Simulation summary

* copper manganese bromide (Cu2MnBr4) (I-42m): r2SCAN+U+rVV10 volume 25.2 Å³ per atom
* platinum aluminum oxide (Pt3AlO2) (P-3m1): r2SCAN volume 12.1 Å³ per atom
* barium uranium antimonide (Ba3USb3) (R3c): PBE volume 37.9 Å³ per atom
* magnesium manganese gallium germanide (MgMn6Ga2Ge4) (P6/mmm): r2SCAN volume 15.1 Å³ per atom
* SrF (Pm-3m), no spin: PBE volume 23.4 Å³ per atom
* intermetallic Y12Cu5Ga2 (Imm2): r2SCAN volume 25.3 Å³ per atom
* potassium barium titanium sulfide (K2BaTiS4) (I-42m): r2SCAN+rVV10 volume 27.2 Å³ per atom
* chromium fluoride (Cr3F8) (P-1): HSE06 volume 14.6 Å³ per atom
* Pt6Cu2B (Fm-3m): PBE volume 14.4 Å³ per atom
* Ba2CuO2Cl (P63mc): r2SCAN+rVV10 volume 24.7 Å³ per atom [measured: Ba2CuO2Cl (R-3m): volume 24.99 Å³/atom (diffraction)]
* RhTeI (C2/m): r2SCAN+D4 volume 28.2 Å³ per atom
* cerussite (PbCO3) (Pnma): r2SCAN+rVV10 volume 13.2 Å³ per atom [measured: volume 13.54 Å³/atom (diffraction)]